| Compound | Symmetry | System | Theory | Remark | Result | experiment |
|---|---|---|---|---|---|---|
| TiCo2InN | P4/mmm | - | hybrid DFT (HSE06) | - | largest spin moment on one atom 1.752 μB | - |
| SnSi2Ge3 | P3m1, No. 156 | Bi_Sn, 1 in every 4 substituted | DFT (r2SCAN) | - | substitution energy 1.10 eV | - |
| 2H-SiC(10-10) surface | - | H-passivated thin film, t = 13.4 Å | PBE+D3 | - | ionization potential 4.93 eV | - |
| 2H-WSe2 | P6_3/mmc, No. 194 | V_W^0, tungsten-rich, 24 atoms/cell | PET-OMat-S+D3(BJ) (machine-learned potential) | - | formation energy 4.43 eV | - |
| TiPtSi2 | Pmn21 | (100) surface, 5.3 Å film | DFT-PBE | - | density of states within about 0.2 eV of the Fermi level 0.960 states/eV per atom | - |
| InGaN2(11-20) surface | R3m, No. 160 | 10.2-Å-thick slab | DFT (r2SCAN) | - | ionization potential 5.48 eV | - |
| ScAlN2 | R-3m | (11-20) surface, 6.1 Å film | DFT-PBE | - | surface energy 2.33 J/m² | - |
| RuNiAl6(11-20) surface | P-6m2, No. 187 | 8.4-Å-thick slab | DFT (r2SCAN) | - | work function 4.50 eV | - |
| Cu2OSe | P-4m2, No. 115 | - | DFT-PBE | - | elastic constant C33 204.3 GPa; elastic constant C44 2.31 GPa | - |
| BaSrTiSnO6 | Pmm2 | neutral Ti interstitial, 30-atom cell, from the pure elements | MACE-MPA-0 (machine-learned potential) | - | formation energy 3.62 eV | - |
| Ti2O3(0001) surface | R-3c, No. 167 | 4.6-Å-thick slab | DFT (LDA) | - | density of states within about 0.2 eV of the Fermi level 0.594 states/eV per atom | - |
| Na2TaNbO6 | Fm-3m | - | DFT-PBE | - | mean electronic relative permittivity 5.663; long-wavelength refractive index (mean over directions) 2.380; birefringence (extraordinary less ordinary index) 0.000 | - |
| BaSnPCl | R3m, No. 160 | freestanding sheet, N = 2 layers | DFT (LDA) | doubtful | electron affinity 3.95 eV | - |
| antiperovskite Na3OCl | - | P_O, 12.5% P doping | PBEsol0 | doubtful: the cells may be in different spin or electronic states, so their differences needn't come from the stated change | computed widest gap near the Fermi level 1.994 eV; computed gap between filled and empty levels 1.994 eV | - |
| wurtzite ZnS | P63mc | (11-20) surface, 7.7 Å film | HSE06@PBE | - | computed band gap 3.76 eV | bulk ZnS (P63mc): band gap 3.87 eV |
| Li2SnN2(11-20) surface | P-3m1, No. 164 | 8.1-Å-thick slab | PBE+D3(BJ) | - | electron affinity 3.60 eV | - |
| fluorite-type CoSi2 | Fm-3m, No. 225 | - | DFT-PBE | - | volume 12.8 Å³ per atom | volume 12.87 Å³/atom (diffraction) |
| In4PAs3 | Amm2 | - | DFT (LDA) | - | volume 26.9 Å³ per atom | - |
| SnGe3 | P3m1 | neutral Ge vacancy (next to 4 Ge), 36-atom cell | DFT (LDA) | - | mean outward shift of the defect site's first shell of neighbours -0.578 Å; largest shift of a host atom 2.004 Å | - |
| MoSe2 | - | vanadium substituting for molybdenum in a sheet, 8.33% V doping | DFT-PBEsol | - | work function 5.41 eV | - |
| Sn3Ge2SiN8 | Pm | - | DFT (LDA) | doubtful: it includes the strain energy of another functional's geometry | formation energy -0.26 eV per atom | - |
| V2HfTa2C5(010) surface | Imm2, No. 44 | 4.4-Å-thick slab | MACE-MPA-0 (machine-learned potential) | - | surface energy 1.90 J/m² | - |
| PtAl(110) surface | P4/mmm, No. 123 | 9.1-Å-thick slab | DFT-PBEsol | - | computed band gap 0.00 eV | bulk PtAl (cubic chiral B20 (FeSi type), P213): band gap 0 eV (metallic, no gap) |
| WSeS | C2/m | sheet, 4 layers | r2SCAN+D3(BJ) | - | ionization potential 5.12 eV | - |
| Mg4AlSb | R-3m, No. 166 | Pb_Mg (10-fold site), 1 in every 16 substituted | DFT (r2SCAN) | doubtful: it includes the strain energy of another functional's geometry | substitution energy 0.50 eV | - |
| rock-salt BaTe(110) surface | Fm-3m, No. 225 | 12.3-Å-thick slab | PBE+rVV10L | - | electron affinity 2.69 eV | BaTe (cubic, Fm-3m): electron affinity 1.43 eV (298 K) |
| H4NBr(110) surface | P-43m, No. 215 | 14.0-Å-thick slab | DFT (r2SCAN) | - | computed band gap 4.40 eV | - |
| Mn3FeTe4 | P-3m1 | - | SevenNet-0 (machine-learned potential) | without LO-TO splitting | highest zone-center phonon frequency 156 cm⁻¹ | - |
| Mo | - | (001)-oriented slab, ca. 8 Å thick, outermost molybdenum exchanged for tantalum | DFT (r2SCAN) | - | density of states within about 0.2 eV of the Fermi level 1.078 states/eV per atom | - |
| zinc-blende GaN | - | Si_Ga, 1 in every 16 substituted | rSCAN | doubtful: it includes the strain energy of another functional's geometry | substitution energy 0.20 eV | - |
| Sb2Te3 | R-3m, No. 166 | freestanding sheet, N = 2 layers | r2SCAN+rVV10 | - | ionization potential 4.73 eV | - |
| LaSO(110) surface | Cmce, No. 64 | 10.9-Å-thick slab | revPBE | - | electron affinity 1.46 eV | - |